compound  symmetry  system  functional  remark  V/N [Å³ per atom]  observed
rhombohedral Ga5 In2 P5 Sb2  R3m  at 0.5 gigapascals  PBEsol  -  24  -
rhombohedral Li3 S3 Sb1  R-3  (0001) in-plane biaxial strain of +2%  PBEsol  -  20  -
Ba2La2O5  P21/c  +0.75% biaxial strain in the (001) plane  r2SCAN  -  18  -
orthorhombic Ag3 Al1 F8  C222  +1% [100] uniaxial strain  PBEsol  -  15  -
trigonal ordered GaTe0.5Se0.5  P3m1  -  r2SCAN+rVV10  -  27  -
orthorhombic Ga2 In1 La1 Pd1  Imm2  (100) in-plane biaxial strain of +3%  r2SCAN  -  22  -
orthorhombic Cu3 Ni2 Pt1  Amm2  -  r2SCAN  -  12  -
tetragonal Fe6 Ir1 Pt1 Ti8  I4/mmm  (110) in-plane biaxial strain of -2%  r2SCAN  -  13  -
tetragonal ordered Mn3Si0.5Ge0.5C  I-42m  -  r2SCAN+rVV10  -  11  -
rhombohedral Na1 Sb1 Se2  R-3m  -  HSEsol  -  25  -
orthorhombic Fe3 Mn13  Amm2  (100) in-plane biaxial strain of -1.2%  r2SCAN  doubtful: it relaxed to a cell whose proportions differ from the given one's by over 8%  14  -
SrTlO6I  P312  -  MACE-MPA-0 (machine-learned potential)  -  16  -
orthorhombic Al4 Ir3 Pt9  Amm2  -  r2SCAN  -  15  -
orthorhombic Co2 Ni1 Ru3 Ti1 W1  I2_12_12_1  at 4 gigapascals  BEEF-vdW  -  13  -
tetragonal Ag2 Hf5 Ta1  P-4m2  +1.2% [001] uniaxial strain  HSE06  -  20  -
Ti3VC4  Cmmm  -  MACE-MPA-0 (machine-learned potential)  -  10  -
orthorhombic Au1 Ga4 Pd1 Sc2  Amm2  -  r2SCAN  -  17  -
cubic Cr1 Ni3 S4  P-43m  -  r2SCAN  -  17  -
monoclinic Nb1 Sn1 Te4  C2/m  -  r2SCAN+D3(BJ)  -  30  -
monoclinic Pd1 Ta1 Te4  Cm  -  rev-vdW-DF2  -  26  -
orthorhombic Ni3 Ti2  Cmcm  -  MACE-MPA-0 (machine-learned potential)  -  13  -
rhombohedral F6 In1 Ir1  R-3m  -  optPBE-vdW  doubtful: it relaxed to a cell whose proportions differ from the given one's by over 8%  17  -
GeI3  R-3  -1.5% biaxial strain in the (10-10) plane  r2SCAN+D3(BJ)  -  42  -
tetragonal ordered Cs0.5K0.5NaTe  I-4m2  -  MACE-MPA-0 (machine-learned potential)  -  38  -
monoclinic C13H10N4Te5  C2  (010) in-plane biaxial strain of -0.75%  HSE06+D3  -  15  -
orthorhombic CH4P2Te  P2_12_12  at 0.5 gigapascals  r2SCAN+D3(BJ)  -  16  -
rhombohedral Ca4 Se3  R-3m  (11-20) in-plane biaxial strain of +0.5%  r2SCAN  -  29  -
monoclinic F2 H2 O1 V2  C2/c  -  r2SCAN+rVV10  -  11  -
rhombohedral Ge5 Te6  R-3m  (0001) in-plane biaxial strain of -1%  rev-vdW-DF2  -  27  -
TiWAl6  C2/m  -  r2SCAN  -  15  -
monoclinic C8H4Cl2N2  C2/c  at 2 gigapascals  r2SCAN+D3(BJ)  -  11  C8H4Cl2N2 (C2/c) at ambient pressure: volume = 12.25 Å³/atom (120 K, diffraction)
Cr3Cu  Cmmm  -  SevenNet-0 (machine-learned potential)  -  12  -